* As4S3Te3 (R3m, #160): PBE+D3(BJ) formation energy -0.11 eV per atom
* rock-salt indium monotelluride, under an applied pressure of 3 GPa: GGA-PBE computed band gap 0.00 eV; vs observed: InTe (tetragonal TlSe-type, I4/mcm) at ambient pressure: band gap = 0.4 eV (77 K, scanning tunnelling spectroscopy)